At the HSE06 level, chalcopyrite AgInSe2 shows a volume per atom of 28.3 Å3/atom. In experiments on it, the volume is 27.27 Å³/atom (diffraction).
According to r²SCAN, Sr3Al2Si3 (space group P-62m) has a volume per atom of 27.3 Å3/atom.
According to PBE, Pt3Ge (space group P4/mbm) has a volume per atom of 15.6 Å3/atom.
According to r2SCAN+rVV10, Tl2Cu2SnSe4 (space group Ibam) has a volume per atom of 24.8 Å3/atom.